DFT results

potassium niobate (P4mm), biaxial ε∥ = +1%, (110) plane / HSE06 (remark: doubtful) / hole conductivity effective mass (directional harmonic mean): 1.432 m_0
C₄H₉N (P2₁/c), sheared by +6.75% between the [100] and [010] axes / r²SCAN+D3(BJ) (remark: doubtful: the cell may not be fully relaxed) / hole conductivity effective mass (directional harmonic mean): 3.013 m_0
Ce₂LiCuO₂S₂ (P2₁/m) / SevenNet-l3i5 (machine-learned potential) / GH: 34.49 GPa / isotropic Young's modulus in the Voigt–Reuss–Hill (VRH) scheme: 88.86 GPa / Poisson's ratio νH in the Hill approximation: 0.288 / vL (polycrystal): 4.551 km/s / shear sound speed (polycrystalline): 2.482 km/s / θD^el: 323.3 K
intermetallic LiVPtCd (F4̄3m) / LDA / lowest q = 0 optical phonon frequency ν_opt (minus sign if imaginary): 175.4 1/cm
Fe2CoGe (F-43m) / PBEsol / net magnetic moment μ: 1.25 μB per atom [measured: saturation moment per atom = 1.35 μB (polycrystal, 5 K, SQUID magnetometry at 5 T)]
ordered SnS₀.₅Te₁.₅ (P3̄m1) / SOGGA (remark: doubtful: it includes the strain energy of another functional's geometry) / E_form: -0.16 eV/atom
Co4N (Pm-3m), +2.25% biaxial strain in the (001) plane / PBEsol / volumetric mass density: 8.051 g/cm³ / mean NN distance: 2.003 Å / shortest Co nearest-neighbour distance: 1.816 Å / first-shell Co bond distance (max.): 2.663 Å / ε⊥ (normal to the (001) plane): -1.345 %
intermetallic Ca₂Rh₃Zn (R3̄m) / PET-MAD-S 1.6 (machine-learned potential) / elastic stiffness constant C44: 39.37 GPa / Poisson's ratio νH in the Hill approximation: 0.320 / vL (polycrystal): 5.067 km/s / shear sound speed (polycrystalline): 2.606 km/s / θD^el: 333.7 K